Calculated properties

SrPI (space group I4mm) by GGA-PBEsol -> formation energy -0.77 eV per atom
SnPbSSe (space group Pm) by rev-vdW-DF2 -> average of the 3 shortest interatomic distances from the Pb site 2.864 Å
GeSiN<sub>2</sub>O (space group P2<sub>1</sub>), -1.5% isotropic strain within the (100) plane by SevenNet-0 (machine-learned potential) -> strain-induced change in total energy 3.811 meV atom⁻¹, mean in-plane normal stress in the tension-positive convention -3.053 GPa
ZrMoO5 (space group I4mm) by SevenNet-l3i5 (machine-learned potential) (remark: without LO-TO splitting) -> highest Γ-point phonon frequency 939 cm^-1
Sc5AlN6 (space group C2/m), +1% uniaxial strain along [100] by GGA-PBE -> volume 11.1 Å³ per atom
ordered In<sub>0.5</sub>Ga<sub>0.5</sub>P<sub>0.5</sub>As<sub>0.5</sub> (space group R3m), +2.4% isotropic strain within the (0001) plane by GFN1-xTB (tight binding) (remark: without LO-TO splitting) -> highest Γ-point phonon frequency 311 cm^-1
CuAu-ordered In<sub>0.5</sub>Ga<sub>0.5</sub>P by PET-MAD-S 1.6 (machine-learned potential) -> B<sub>0</sub> 71 GPa
CuInSe<sub>2</sub> (space group P-4m2), pressurized to 2 GPa by GGA-PBEsol -> relative change in volume ΔV/V<sub>0</sub> -2.892 %
MgZn4S5 (space group R3m) by revTPSS -> computed band gap E<sub>g</sub> 2.45 eV
Ag<sub>2</sub>MnSnS<sub>4</sub> (space group I-42m), -1% isotropic strain within the (001) plane by MACE-MPA-0 (machine-learned potential) -> strain-induced change in total energy 0.607 meV atom⁻¹, mean in-plane normal stress in the tension-positive convention -0.417 GPa
Zr<sub>2</sub>AsO (space group R-3m), pressurized to 7.5 GPa by revPBE (remark: doubtful: the average over energy may be far from the value at the Fermi level itself, and can even change the other way) -> density of states within about 0.2 eV of the Fermi energy 0.539 states/eV per atom
Pb3GeSSe2Te, sheet, +1.5% uniaxial strain along a shortest lattice vector, other dimensions held by GGA-PBEsol (remark: doubtful) -> E<sub>vac</sub> − E<sub>VBM</sub> 4.73 eV
FeCoNi (space group Imm2), +2% uniaxial deformation along [100] by GGA-PBEsol (remark: doubtful) -> magnetic moment per atom 1.59 μ_B/atom; vs lab value: unstrained Fe0.3333Co0.3333Ni0.3333 (alloy, Fm-3m): saturation moment per atom = 1.7 μB (5 K, SQUID magnetometry)
TiNi2Cu (space group Fm-3m) by GGA-PBE -> density of states within about 0.2 eV of the Fermi energy 0.943 states/eV per atom, average Fermi velocity 3.282 10⁵ m/s
KNaNiF4 (space group I4mm), -2% uniaxial strain along [110] by GGA-PBEsol -> magnetic moment per atom 0.29 μ_B/atom
SnSi5C2 (space group Cm) by r²SCAN -> volume 16.3 Å³ per atom
SbTaBi<sub>2</sub>I<sub>2</sub> (space group P-6m2) by SevenNet-0 (machine-learned potential) (remark: doubtful: it includes the strain energy of another functional's geometry) -> formation energy 0.18 eV per atom
LiMgPtSn (space group F-43m) by GGA-PBEsol -> single-crystal elastic constant C44 76.28 GPa, polycrystalline Poisson's ratio ν (Hill average) 0.298, longitudinal sound speed in the polycrystalline material 4.272 km/s, polycrystalline transverse sound velocity 2.293 km/s, elastic-constant Debye temperature T<sub>D</sub> 299.4 K
Ag2MnCrF7 (space group Imma) by PBE+U -> magnetic moment per atom 0.73 μ_B/atom
IrMoNi2Si4 (space group Pm) by GGA-PBEsol -> crystal density 8.264 g/cm³, mean NN distance 2.378 Å, cell length a 5.718 Å, b-axis lattice constant 2.870 Å, unit-cell edge length c 6.342 Å, angle β between the conventional lattice vectors a and c 90.77 deg
Fe<sub>2</sub>Co<sub>4</sub>InSi (space group R-3m) by PET-OMat-S (machine-learned potential) -> Hill shear modulus 67.89 GPa, isotropic Young's modulus in the Voigt–Reuss–Hill (VRH) scheme 181.0 GPa, single-crystal elastic constant C11 302.1 GPa, single-crystal elastic constant C12 122.6 GPa, single-crystal elastic constant C13 126.8 GPa, single-crystal elastic constant C33 269.8 GPa
Ta2CP (space group P63/mmc) by LAK -> formation energy -0.77 eV per atom
CuFe<sub>5</sub>Pt<sub>2</sub> (space group Cmmm) by GGA-PBE -> formation energy -0.09 eV per atom
LaPrZn<sub>6</sub>Si<sub>4</sub> (space group P6/mmm), -1.2% isotropic strain within the (0001) plane by GGA-PBEsol -> magnetic moment per atom 0.19 μ_B/atom
TiMnSi<sub>2</sub> (space group P2<sub>1</sub>) by PET-OMat-S (machine-learned potential) -> min. optical phonon freq. at Γ (imag. as negative) 135.2 cm^-1
infinite-layer CaFeO<sub>2</sub> (space group P4/mmm), with the lattice vectors of CaCuO<sub>2</sub> by PET-OMat-S (machine-learned potential) -> B<sub>0</sub> 116 GPa
wurtzite MgO by LDA -> B<sub>0</sub> 121 GPa; vs lab value: MgO (periclase, Fm-3m): bulk modulus = 163 GPa
Mg<sub>2</sub>ZnO<sub>3</sub> (space group I4/mmm), under +4.5% shear between [001] and [110] by GGA-PBEsol -> mean NN distance 2.105 Å, shortest Zn–neighbor distance in the first coordination shell 2.119 Å, largest Zn–ligand distance in the first coordination shell 2.133 Å
WC-type MoN by GGA-PBEsol -> volume 9.9 Å³ per atom; vs lab value: MoN (P63mc): volume = 10.01 Å³/atom (diffraction)
ordered HgSe<sub>0.5</sub>S<sub>0.5</sub> (space group P-4m2), -1.2% isotropic strain within the (100) plane by LDA -> unit-cell edge length c 5.893 Å, crystal density 8.121 g/cm³, mean NN distance 2.551 Å, shortest Hg–neighbor distance in the first coordination shell 2.530 Å, largest Hg–ligand distance in the first coordination shell 2.618 Å, lattice strain Δd/d<sub>0</sub> of the (100) planes 1.315 %
ordered AlP<sub>0.5</sub>As<sub>0.5</sub> (space group P3m1) by GGA-PBEsol -> formation energy -0.49 eV per atom
SrMnSi<sub>2</sub>O<sub>7</sub> (space group Cmcm) by PBE+U -> magnetic moment per atom 0.27 μ_B/atom